fluorite-type iron disilicide (111) surface, 15.6 Å thick film by RPBE => vacuum work function 4.84 eV; vs expt.: FeSi2 (Cmce): work function = 4.7 eV (film, ultraviolet photoelectron spectroscopy)